Ca2VInAl2S8 [P-42m] by MS0 => computed VBM–CBM gap 1.78 eV
ScPt6Ag [P4/mmm], +1.6% biaxial strain in the (001) plane, other dimensions held by HSE06 => computed VBM–CBM gap 0.00 eV
Ni8Si [I4/mmm] by PBEsol => K_0 236 GPa
Li2Ni3As [R-3m] by HSE06 => computed VBM–CBM gap 0.00 eV
TiRuNi3Al3 [Amm2], under uniaxial strain of +0.8% in the [100] direction by SevenNet-l3i5 (machine-learned potential) => strain energy 0.282 meV/atom, uniaxial stress (tension positive) 0.945 GPa
cubic TiS2 [Fd-3m], +2% biaxial strain in the (110) plane by r2SCAN-L => strain energy 4.744 meV/atom, mean in-plane stress σ_∥ (positive = tensile) 2.184 GPa
NiPdHg2 [P4/mmm] by PET-OMat-S (machine-learned potential) => elastic tensor component C44 50.42 GPa, polycrystalline Poisson's ratio ν (Hill average) 0.373, polycrystalline longitudinal sound velocity 3.380 km/s, aggregate shear-wave velocity V_S 1.519 km/s, θ_D from elastic constants 198.4 K
WMoSSe3 [P21/m] by HSE06@PBE => computed E_g^dir 1.707 eV
NbPdSi [Pnma], -2.4% equibiaxial strain in (010) by HSEsol+SOC => computed VBM–CBM gap 0.00 eV
MoAu5 [P2/m], +1.6% biaxial strain parallel to (001), zero out-of-plane strain by EAM (force field) => strain energy 8.318 meV/atom, mean in-plane stress σ_∥ (positive = tensile) 4.674 GPa
SmTeF [P4/nmm] by PBEsol => ρ 7.726 g cm⁻³, avg. NN distance r_NN 2.737 Å, cell length a 4.097 Å, c-axis length 7.605 Å, mean distance between the tellurium site and the 13 closest atoms 3.396 Å
LaCo12B6 [R-3m] by LDA => magnetic moment per atom 0.29 Bohr magnetons per atom [experiment: saturation moment per atom = 0.285 μB (4 K, at 2 T)]
Ag2ZnBr2I2 [P1] by r2SCAN => arithmetic mean of the Voigt and Reuss shear moduli 5.73 GPa, VRH-averaged elastic modulus E 15.37 GPa, polycrystalline Poisson's ratio ν (Hill average) 0.342, polycrystalline longitudinal sound velocity 2.183 km/s, aggregate shear-wave velocity V_S 1.070 km/s
In3GaTe2Se2 [R3m], +1.2% biaxial strain in the (0001) plane by HSE06+D3 => cell length a 4.161 Å, c-axis length 51.69 Å, ρ 5.317 g cm⁻³, avg. NN distance r_NN 2.707 Å, minimum first-shell coordination distance d_min of Ga 2.594 Å, longest center-to-vertex distance in the Ga coordination polyhedron 2.636 Å
TlGaF6 [R-3], +3% equibiaxial strain in (0001) by QSGW => computed E_g^dir 8.241 eV
Sr2Pt4Si3 [I-4m2], -2% equibiaxial strain in (100) by PBEsol => V/N 18.8 Å³/atom
HgGaSe2 [I4/mcm], under 4 GPa pressure by optB88-vdW => electronic density of states near the Fermi level (within about 0.2 eV) 0.383 states/eV per atom
W5MoN6 [P3m1], +2% biaxial strain in the (0001) plane by r2SCAN => electronic density of states near the Fermi level (within about 0.4 eV) 0.676 states/eV per atom, strain energy 12.23 meV/atom, mean in-plane stress σ_∥ (positive = tensile) 8.009 GPa
Au5Al [P4/mmm], +1.6% biaxial strain in the (001) plane by MS0 => electronic density of states near the Fermi level (within about 0.2 eV) 0.271 states/eV per atom, mean in-plane stress σ_∥ (positive = tensile) 1.566 GPa
ordered Hf0.5Zr1.5MoSi2 [Amm2], +1% equibiaxial strain in (001) by r2SCAN => computed VBM–CBM gap 0.00 eV
MgCrIn4Se8 [R3m] by SCAN+rVV10 => magnetic moment per atom 0.26 Bohr magnetons per atom
ilmenite-type calcium stannate, -3% equibiaxial strain in (0001) by HSE06 => V/N 13.0 Å³/atom [experiment: unstrained CaSnO3 (R-3): volume = 13.29 Å³/atom (diffraction)]
Y2NiPdAs2 [Pmc21], under uniaxial strain of +1.6% in the [010] direction by PBEsol => electronic density of states near the Fermi level (within about 0.4 eV) 0.361 states/eV per atom, strain energy 1.568 meV/atom, uniaxial stress (tension positive) 1.923 GPa
lithium thioantimonate (Li3SbS4) [I4/mmm] by PBEsol => V/N 17.2 Å³/atom
Pb2CuWO6 [C2/m] by CHGNet 0.3.0 (machine-learned potential) (remark: without LO-TO splitting) => ω_max(Γ) 750 cm-1
ZnAuAlTe4 [I-4] by LDA => electronic density of states near the Fermi level (within about 0.2 eV) 0.783 states/eV per atom
NbRu2Pt [P4/mmm] by optB88-vdW (remark: doubtful: it includes the strain energy of another functional's geometry) => formation energy -0.40 eV atom⁻¹
RbPtO6I [P312] by TM => computed E_g^dir 2.392 eV
MgAsP [C222], shear strain of +1.5% between the [001] and [010] directions by PBEsol => absorption edge at α = 10 μm⁻¹ 1.970 eV, reflectance (589 nm) 40.13 %, n(589 nm) 4.364, k at 589 nm 0.620, n(193 nm) 1.217, k at 193 nm 2.436
Sc4Ag2HgAl [R-3m] by PET-OMat-S (machine-learned potential) => formation energy -0.37 eV atom⁻¹
YOs2GeP [I4mm] by r2SCAN => ρ 11.38 g cm⁻³, avg. NN distance r_NN 2.514 Å, cell length a 4.157 Å, c-axis length 9.683 Å, mean distance between the osmium site and the 4 closest atoms 2.394 Å
ordered In0.25Al0.75P0.5As0.5 [R3m] by PBEsol0 => V/N 22.4 Å³/atom